With r²SCAN+U, we obtain for orthorhombic Sc₂Mo₃O₁₂ a magnetic moment of 0.00 μB/atom.
With DFT (r2SCAN), we obtain for orthorhombic Ba₃ZnO₄ (#25) a formation energy of -2.43 eV/atom.
Calculations on TiFeGe (Pnma) with DFT (r2SCAN) yield a computed band gap of 0.00 eV.
With DFT (r2SCAN), we obtain for a rhombohedral LuScN₂(10-14) slab (#166) an ionization potential of 3.43 eV.
With learned potential, on a structure that it relaxed and DFT didn't, we obtain for a hexagonal TiMoN₂(10-13) slab (#194) an adsorption energy of H by a learned potential, on a structure that it relaxed and DFT didn't of -0.55 eV, an adsorption energy of OH by a learned potential, on a structure that it relaxed and DFT didn't of -1.82 eV and an adsorption energy of H less that of OH by a learned potential, on a structure that it relaxed and DFT didn't of 1.26 eV.
Calculations on an orthorhombic Hf₄GaC₂(023) slab (#63) with DFT (r2SCAN) yield a work function of 3.65 eV.
Calculations on V5ReSi2 (P42/nnm) with DFT (r2SCAN) yield a bulk modulus of 236 GPa.
With r²SCAN+rVV10, we obtain for monoclinic Sr₂BiScO₆ (#14) a volume of 13.7 Å³/atom.
With DFT (r2SCAN), we obtain for rhombohedral CaYNi₄ (#166) a bulk modulus of 112 GPa.
With DFT (r2SCAN), we obtain for rhombohedral RbCu₂Ga₃O₆ (#166) a bulk modulus of 151 GPa.
With DFT (r2SCAN), we obtain for cubic LiPdAl₂ (#225) a formation energy of -0.65 eV/atom.
Calculations on Na2CdSiO4 (Pc) with DFT (r2SCAN) yield a magnetic moment of 0.00 μB/atom.
With r²SCAN+rVV10, we obtain for orthorhombic Pd₃₃Se₄ (#38) a volume of 16.1 Å³/atom.
Calculations on orthorhombic ordered Ge₀.₇₅Si₀.₂₅Te (#31) with r²SCAN+rVV10 yield a formation energy of 0.04 eV/atom.
Calculations on orthorhombic V₃ReFeSb (#38) with DFT (r2SCAN) yield a largest atomic moment of 2.42 μB, a magnetisation of 0.06 T and a size of the spin polarisation at Fermi level of 7 %.
With DFT (r2SCAN), we obtain for hexagonal Sc₂TaAlC₂ (#194) a shear modulus of 100 GPa and a Young's modulus of 242 GPa.
Calculations on Ca2Y2Se5 (R-3m) with r²SCAN+rVV10 yield a volume of 27.3 Å³/atom.
Calculations on a hexagonal Ni₆Si₂B(20-21) slab (#189) (spin-paired calculation) with DFT (r2SCAN) yield a surface energy of 2.21 J/m2.
Calculations on monoclinic CaYZnSbO₆ (#7) with r²SCAN+rVV10 yield a magnetic moment of 0.00 μB/atom.
With DFT (r2SCAN), we obtain for WMo2Ni3Pd3 (Ama2) a formation energy of -0.01 eV/atom.
With DFT (r2SCAN), we obtain for an orthorhombic RbW₂O₆(100) slab (#51) a surface energy of 0.89 J/m2.
Calculations on rhombohedral MnHfW₃O₁₂ (#148) with hybrid DFT (HSE06) yield a computed band gap of 4.15 eV.
With DFT (r2SCAN), we obtain for trigonal MgPd₂Pb₂ (#164) a density of 10.04 g/cm³, an energy above competing phases of 64 meV/atom, a cohesive energy of 3.46 eV/atom and a states at Fermi level of 0.42 per eV per atom.
Calculations on hexagonal ZrPtGa (#189) with DFT (r2SCAN) yield a shear modulus of 77 GPa and a Young's modulus of 200 GPa.
With DFT (r2SCAN), we obtain for an orthorhombic Ba₁₂Zn₁₁PdZr₂S₂₈(111) slab (#42) a surface energy of 0.58 J/m2.
Calculations on triclinic Li₄WO₅ (#2) with r²SCAN+U, harmonic yield a lowest optical phonon at Γ (negative if imaginary) by r2SCAN+U of 71 cm⁻¹, a highest phonon at Γ without the LO shift by r2SCAN+U of 841 cm⁻¹, a lowest phonon among the waves that double the cell (negative if imaginary) by r2SCAN+U of 44 cm⁻¹, a most imaginary phonon (negative, or 0 if there is none) by r2SCAN+U of 0 cm⁻¹, a top of the phonon spectrum by r2SCAN+U of 860 cm⁻¹ and a mean phonon frequency by r2SCAN+U of 390 cm⁻¹.
Calculations on monoclinic ZnInGaO₄ (#10) with hybrid DFT (HSE06) yield a computed band gap of 3.01 eV. Measurements on ZnInGaO4 (R-3m) find a band gap of 3.27 eV (powder, optical gap).
Calculations on Zn19Ge(CN2)20 (P1) with DFT (r2SCAN) yield a formation energy of -0.12 eV/atom.
Calculations on hexagonal ZrPtGe (#189) with DFT (r2SCAN) yield a density of 11.54 g/cm³, an energy above competing phases of 112 meV/atom, a cohesive energy of 6.08 eV/atom and a states at Fermi level of 0.38 per eV per atom.
With r²SCAN+rVV10, we obtain for Mg3Mn(BF4)8 (P2/m) a volume of 12.2 Å³/atom.
Calculations on tetragonal ScTi₄N₄ (#87) with DFT (r2SCAN) yield a formation energy of -1.83 eV/atom.
Calculations on Co5Ge (P4/mmm) with DFT (r2SCAN) yield a formation energy of 0.04 eV/atom.